First-principles data

* FeBe2 (space group Fd-3m): r²SCAN volume per atom 8.7 A^3/atom; vs observed: FeBe2 (P63/mmc): volume = 8.84 Å³/atom (diffraction)
* Al3Mn4Si4 (space group #139): r²SCAN volume per atom 11.8 A^3/atom
* CrF10Kr2 (space group #166): r2SCAN+rVV10 volume per atom 17.1 A^3/atom
* Ca3Si4Y (space group #25): r²SCAN volume per atom 23.0 A^3/atom
* GaAl3As4 (space group R3m): r²SCAN volume per atom 22.9 A^3/atom
* Li2S (space group #194): HSE06+D3 volume per atom 14.3 A^3/atom; vs observed: Li2S (Fm-3m): volume = 15.62 Å³/atom (diffraction)
* Li2SnS2Cl2 (space group R-3m): r²SCAN volume per atom 22.0 A^3/atom
* AgAl4Si2Sr (space group #166): r²SCAN volume per atom 21.0 A^3/atom